[HSE06@PBE] ordered Hf0.5Zr0.5Se2 [C2/m, #12], biaxially strained by +1% in the (100) plane (remark: doubtful: the step to a band edge, which was taken from another method's bands, may not hold here): computed Eg (direct) = 1.006 eV
[LDA] TlSbO3 [R-3, #148]: computed Eg (direct) = 2.387 eV
[r2SCAN+rVV10] ordered Ga0.75Al0.25P [R3m, #160], external pressure of 6 GPa: computed Eg (direct) = 2.232 eV
[r²SCAN] CsPbBr2Cl [P4/mmm, #123], biaxially strained by +1.6% in the (100) plane: computed Eg (direct) = 2.151 eV; vs experiment: unstrained CsPbBr2Cl (alloy, Pnma): band gap 2.59 eV
[PBEsol] cesium hexafluorosilicate (Cs2SiF6) [Fm-3m, #225]: computed Eg (direct) = 7.201 eV
[HSEsol] Y2AlN3 [C2/m]: computed Eg (direct) = 1.548 eV
[LDA] ordered In0.75Ga0.25Se [P3m1, #156] (remark: doubtful: the gap is so narrow that the bands may be crossed or inverted): computed Eg (direct) = 0.064 eV
[GW (G0W0 from PBE)] HfZrSSe3 [P3m1], +1.5% biaxial strain in the (0001) plane: computed Eg (direct) = 1.674 eV
[B3LYP] ordered Sr0.5Ca0.5HfO3 [P4/mmm, #123]: computed Eg (direct) = 5.704 eV
[AM05] GaAlSe3 [C2/m], -1% biaxial strain in the (001) plane: computed Eg (direct) = 0.200 eV
[PW91] strontium zirconate (SrZrO3) [Amm2, #38]: computed Eg (direct) = 3.724 eV
[revPBE] rutile ZnF2 [P42/mnm]: computed Eg (direct) = 4.104 eV; vs experiment: band gap 7.0 eV
[HSE06@PBE] CdZn2S3 [P3m1]: computed Eg (direct) = 2.511 eV
[revPBE] ordered PbSe0.5Te0.5 [R-3m, #166], biaxially strained by -0.5% in the (0001) plane: computed Eg (direct) = 0.669 eV; vs experiment: unstrained PbSe0.5Te0.5 (alloy, Fm-3m): band gap 0.3 eV (300 K, optical gap)
[GW (G0W0 from PBE)] α-magnesium chloride, biaxially strained by -1.2% in the (0001) plane: computed Eg (direct) = 8.314 eV; vs experiment: unstrained MgCl2 (R-3m): band gap 7.5 eV (estimated from Cl K X-ray emission and absorption spectra)
[HSE06@PBE] HAlO2 [Pa-3], +1.6% uniaxial strain along [001]: computed Eg (direct) = 7.251 eV
[LDA] Rb2GeSe3 [C2/m, #12]: computed Eg (direct) = 1.332 eV
[LDA] ordered Ca0.5Ba0.5HfO3 [P4/mmm, #123]: computed Eg (direct) = 3.806 eV
[HSE06@PBE] ordered GeS0.5Te0.5 [R3m, #160], biaxially strained by +1% in the (10-10) plane: computed Eg (direct) = 0.571 eV
[HSE06@PBE] Ba2ZrSnO6 [P4/mmm, #123], uniaxially strained by -2% along [001]: computed Eg (direct) = 4.530 eV; vs experiment: unstrained BaZr0.5Sn0.5O3 (alloy, Pm-3m): band gap 4.2 eV (UV-vis diffuse reflectance at room temperature)
[PBE] ordered PbSnI3.5Br0.5, ultrathin sheet: computed Eg (direct) = 2.540 eV
[HSE03] SnGeSi4 [P-1, #2]: computed Eg (direct) = 1.287 eV
[PBE] HfSi2O6 [C222, #21], external pressure of 4 GPa: computed Eg (direct) = 5.276 eV
[LDA] ilmenite-type LiTaO3 [R-3]: computed Eg (direct) = 4.433 eV; vs experiment: LiTaO3 (R3c): smallest direct gap 4.9 eV (298 K)
[SCAN] Sb2SeTe2 [R3m, #160]: computed Eg (direct) = 0.253 eV; vs experiment: Sb2SeTe2 (alloy, R-3m): band gap 0.38 eV (4.2 K, infrared transmission)
[PBEsol] ordered Si0.5Ge2.5N4 [Pm, #6], biaxially strained by +0.8% in the (001) plane: computed Eg (direct) = 2.295 eV
[HSE06@PBE] HfSn2SiO8 [Cmm2, #35], uniaxially strained by -1.5% along [010]: computed Eg (direct) = 3.856 eV
[r²SCAN] YGaN2 [R-3m, #166], in the unit cell of YInN2: computed Eg (direct) = 1.446 eV
[PBE0@PBE] ordered AlAs0.25P0.75 [P-43m, #215]: computed Eg (direct) = 2.606 eV
[PBEsol0] Y2GaN3 [I4/mmm]: computed Eg (direct) = 2.469 eV
[PBE0@PBE] SnPtSe4, ultrathin sheet, in-plane uniaxial ε = +2.4%, ⊥ shortest lattice translation: computed Eg (direct) = 2.376 eV
[HSEsol] ordered Sn0.5Si0.5S2 [P-4m2, #115]: computed Eg (direct) = 2.494 eV